Simulation summary

compound & symmetry & system & method & remark & result & experiment \\
\hline
AgZn$_2$InSe$_4$ & P1, triclinic & point defect Sn$_{\mathrm{In}}$, 1 of 4 replaced & PBE & - & lattice parameter along the a axis 4.186 Å; unit-cell edge length b 7.243 Å; unit cell dimension c 7.361 Å; mean distance between the dopant and its 4 nearest neighbours 2.723 Å; change in average atomic volume 0.733 % & - \\
TiWAl4 & Amm2 & (010) surface, 9.6 Å film & PBE & - & vacuum work function 4.31 eV & - \\
CrO3 & Ama2 & N substituting for O (site 2 of 3), 4.17% N & rVV10 & - & total spin magnetic moment of the cell 1 μB; largest atomic spin magnetic moment 0.418 μB & - \\
InAl$_2$N$_3$ & - & (11$\bar{2}$0) surface slab, ca. 10 Å thick, in the ordered crystal's own setting, outermost In sites occupied by Sc & PBE & - & conduction band minimum below the vacuum level 2.97 eV & - \\
Cd3ZnSe4 & P3m1 & (11-20) surface, 4.2 Å film & LDA & - & conduction band minimum below the vacuum level 3.77 eV & - \\
PtAsF & P3m1, trigonal & 2D sheet, 2 layers thick & r2SCAN+rVV10 & - & computed band-gap energy 0.25 eV & - \\
Ge$_3$C & P3m1, trigonal & neutral point defect v$_{\mathrm{Ge}}$ (site 2 of 6), cell size N$_{atoms}$ = 32 & PBE+D3(BJ) & - & density of electronic states g(E) within roughly 0.4 eV on either side of the Fermi level 0.164 states/eV per atom & - \\
Fe & - & (0001) surface slab, thickness ≈ 10 Å, Ni substituted for the outermost Fe & PBEsol & doubtful & net spin moment 0.47 Bohr magnetons per atom & - \\
NiCu5 & C2/m & (010) surface, 3.6 Å film & PBE & doubtful & density of electronic states g(E) within roughly 0.2 eV on either side of the Fermi level 0.445 states/eV per atom & - \\
SrMnO$_3$ & I4/mcm, tetragonal & neutral point defect v$_{\mathrm{O}}$ (site 1 of 2), cell size N$_{atoms}$ = 40 & PBEsol & - & mean radial shift ⟨Δr⟩ of the defect's first neighbours (negative if inward) 0.038 Å; maximum atomic displacement in the host lattice 0.172 Å & - \\
Ta$_2$O$_5$ & Cmmm, orthorhombic & (010) surface, 19.7 Å slab & PBE0@PBE & - & conduction band minimum below the vacuum level 3.80 eV & Ta2O5 (phase not stated): electron affinity 3.3 eV \\
La$_2$Co$_3$ & Cmce, orthorhombic & (110) surface, 8.5 Å slab & PBEsol & - & net spin moment 0.35 Bohr magnetons per atom & - \\
CaGa$_2$P$_2$ & P6$_3$/mmc, hexagonal & neutral point defect H$_{\mathrm{i}}$, relative to the pure elements, supercell of 30 atoms & PBE & - & defect formation enthalpy ΔH$_f$ 1.52 eV & - \\
Ge & Cmcm, orthorhombic & - & PBE & - & mean atomic volume 26.1 Å3/atom & Ge (Fd-3m): volume 22.64 Å³/atom (298 K, diffraction) \\
Pb2ZrTiO6 & P4/mmm & - & SevenNet-0 (machine-learned potential) & - & mean atomic volume 13.7 Å3/atom & - \\
In5GaAl2P6Sb2 & Fmm2 & - & PET-OMat-S (machine-learned potential) & - & K$_0$ 58 GPa & - \\
laitakarite (Bi$_4$Se$_3$) & - & neutral point defect v$_{\mathrm{Se}}$ (6-fold site), cell size N$_{atoms}$ = 28 & PBE+D3(BJ) & - & computed energy separation between the highest filled and lowest empty states 0.043 eV & - \\
Bi$_5$SbSe$_9$ & - & 2D sheet & PBEsol & - & conduction band minimum below the vacuum level 5.06 eV & - \\
FeSe & P4/nmm, tetragonal & 2D sheet, 2 layers thick & LDA & doubtful & density of electronic states g(E) within roughly 0.2 eV on either side of the Fermi level 0.716 states/eV per atom & - \\
Fe$_2$PtNi & Pmmm, orthorhombic & (110) surface, 6.4 Å slab & SevenNet-l3i5 (machine-learned potential) & - & γ$_{surf}$ 2.26 J m⁻² & - \\
ordered Ba$_{0.2}$Sr$_{0.8}$ & R$\bar{3}$m, rhombohedral & - & PBEsol & - & mean atomic volume 53.3 Å3/atom & - \\
Ge2BiSbTe5 & Cm & - & HSEsol & - & computed band-gap energy 0.21 eV & - \\
CrFe$_4$ & C2/m, monoclinic & (100) surface, 5.7 Å slab & PBEsol & - & computed band-gap energy 0.00 eV & - \\
WMo$_2$S$_6$ & Cm, monoclinic & 2D sheet, 2 layers thick & HSE06 & doubtful & ionization energy 5.82 eV & - \\